Calculated properties

Cs₃NiO₂ (P4₂/mnm) by r²SCAN -> V/N 27.8 A^3/atom
FeZrF₇ (P2₁) by r²SCAN+U+rVV10 -> V/N 12.7 A^3/atom
(201) Nb₆WBi surface (Pm-3) by r²SCAN -> surface energy γ 2.21 J/m2
GaRuO4 (Pnc2) by r²SCAN -> magnetic moment 0.00 Bohr magnetons per atom
RuGe₂ (C2/m) by r²SCAN -> calculated VBM–CBM gap 0.00 eV
GaV₁₂O₃₀ (Pmm2) by r²SCAN (remark: the magnetic order is undecided) -> magnetic moment 0.02 Bohr magnetons per atom
AuBe (P213) by r²SCAN -> V/N 12.9 A^3/atom [observed: volume 12.71 Å³/atom (diffraction)]
w-boron nitride by HSE06+D3 -> calculated VBM–CBM gap 6.49 eV [observed: BN (adamantine): band gap 6.5 eV (300 K)]